Simulation summary

PET-OMat-S (machine-learned potential) run on AgCu₅P (#123) finished: volume = 13.5 Å³/atom
PBEsol run on Ni2In (Pnma) finished: volume = 13.3 Å³/atom [measured: Ni2In (P63/mmc): volume 12.97 Å³/atom (diffraction)]